With DFT-PBEsol, we obtain for GaAlNSb (P3m1) (in the GaAlNAs lattice) a DOS within ~0.2 eV of EF of 0.307 states/eV per atom and a Fermi-surface average of vF of 5.440 10⁵ m/s.

Calculations on Sn2SiGeO8 (Immm) (biaxial ε∥ = -1.5%, (001) plane) with HSE06@PBE yield a calculated Eg (direct) of 3.730 eV.

With DFT-PBE, we obtain for monoclinic Nb6C5 (C2/m) (-1.2% uniaxial strain along [100]) a DOS within ~0.4 eV of EF of 0.354 states/eV per atom, an E(ε) − E(0) of 2.239 meV atom⁻¹ and a σ (uniaxial, tension positive) of -4.561 GPa.

Calculations on InSn3 (Fm-3m) (ε_[111] = +1.6%, uniaxial) with DFT-r2SCAN (remark: doubtful) yield a Fermi-surface average of vF of 10.84 10⁵ m/s.

Calculations on PtIr (R-3m) (on the lattice of PtCu) with DFT-PBEsol yield a DOS within ~0.2 eV of EF of 1.105 states/eV per atom and a Fermi-surface average of vF of 5.686 10⁵ m/s.

Calculations on PbCdCl4 (P2/m) with PBE0 yield a calculated Eg (direct) of 5.335 eV.

With DFT-PBEsol, we obtain for CoCuSbAs (P3m1) a heat of formation of -0.1 eV per atom.

With DFT-PBE, we obtain for Ti3Ni3SiGe2 (P-62m) a heat of formation of -0.7 eV per atom.

Calculations on Y3TaO7 (Cmcm) with DFT-PBEsol yield a relative energy E_rel (reference: C2221 structure) of 2.73 meV atom⁻¹.

With DFT-r2SCAN, we obtain for skutterudite CoSb3 (ε_[111] = +1%, uniaxial) a calculated electronic band gap of 0.4 eV. In the lab, CoSb3 (Im-3) shows a band gap of 0.04 eV (from Shubnikov-de Haas data, p-type).

With MS2, we obtain for Mg5Au (R32) a DOS within ~0.2 eV of EF of 0.300 states/eV per atom.

Calculations on HfVS4 (P-3m1) (biaxial ε∥ = -1%, (0001) plane) with DFT-PBE yield a DOS within ~0.4 eV of EF of 0.373 states/eV per atom, a spin polarisation of the electronic states near the Fermi level of 69.59 % and a largest local spin magnetic moment μ_spin of 1.334 μB.

Calculations on I (Fmmm) with r²SCAN+D3(BJ) yield a volume of 42 Å3/atom. In experiments on I (Cmce), the volume is 42.63 Å³/atom (diffraction).

Calculations on Cd6SeTe5 (Cm) with HSEsol yield a calculated electronic band gap of 1.3 eV.

With DFT-PBE, we obtain for PdAg4Cd2In (R-3m) a DOS within ~0.2 eV of EF of 0.293 states/eV per atom.

Calculations on ordered MoS0.5Se1.5 (P-3m1) (P-3m1 chemical order, 5% hetero-pairs) with PBE+D2 (remark: doubtful: it includes the strain energy of another functional's geometry) yield a ΔE relative to the P3m1 configuration of 1.026 meV atom⁻¹.

With GW (G0W0 from PBE), we obtain for CsKMgSe2 (P-4m2) (at 3 GPa) a calculated electronic band gap of 3.1 eV.

With r²SCAN+SOC, we obtain for rutile SnO2 (biaxial ε∥ = -2%, (110) plane) an E(ε) − E(0) of 17.65 meV atom⁻¹ and a ⟨σ∥⟩ (tension positive) of -12.21 GPa.

With revPBE+D3(BJ), we obtain for rocksalt AlP (Fm-3m) a stiffness matrix element C44 of 49.13 GPa.

With SevenNet-0 (machine-learned potential), we obtain for InB7N8 (Cmm2) (remark: doubtful: it includes the strain energy of another functional's geometry) a heat of formation of -0.8 eV per atom.

Calculations on fluorite-type CoSi2 with DFT-PBEsol yield an a-axis lattice constant of 5.313 Å, a density of 5.098 g/cm³, an average nearest-neighbour interatomic distance of 2.301 Å, a minimum first-shell distance around Co of 2.301 Å and a longest Co bond length in the first coordination shell of 2.301 Å. Measurements on it find a = 5.356 Å (CaF2 structure, 298 K) and a density of 4.9 g/cm³ (cubic, 298 K).

Calculations on TiGeSi2O8 (P3m1) with DFT-PBEsol yield a volume of 20 Å3/atom.

With DFT-PBEsol, we obtain for ZnAl2O4 spinel (ε_[111] = +1.5%, uniaxial) a volume of 10 Å3/atom. Measurements on unstrained ZnAl2O4 (Fd-3m) find a volume of 9.46 Å³/atom (diffraction).

Calculations on Hf2TiS3Se3 (P3m1) with PBE+D3(BJ) yield a heat of formation of -1.4 eV per atom.